Simulation summary

Q: What does PET-OMat-S+D3(BJ) (machine-learned potential) give for ordered Hf₀.₅Zr₀.₅Se₂ [C2/m, #12] ((100)-plane biaxial strain: +1%)?
A: The minimum optical phonon frequency ω_min at the Γ point (imaginary modes negative) is 61.35 1/cm.

Q: What does GGA-PBE give for rutile-type SiO₂ (+2.25% shear, axes [001] and [110]) (remark: doubtful: the differences between the cells may be largely numerical noise or rounding)?
A: The electron band mass is 0.42 m_e.
Experimentally, SiO2 (amorphous) has an electron mass of 0.5 m_e (film, tunnelling effective mass, thermally grown thin oxide, Fowler-Nordheim tunnelling).

Task: estimate the rSCAN result for RuNiAl4 [R-3m] (+3% biaxial strain in the (10-10) plane).
Answer: D(E) averaged from about 0.2 eV below to about 0.2 eV above E_F 0.512 states/eV per atom

Q: What does LDA give for alpha-NiS [P63/mmc] (+0.75% uniaxial strain along [1-100])?
A: The cell volume per atom is 12.5 Å3/atom.
In experiments on unstrained NiS (P63/mmc), the volume is 13.71 Å³/atom (300 K, diffraction).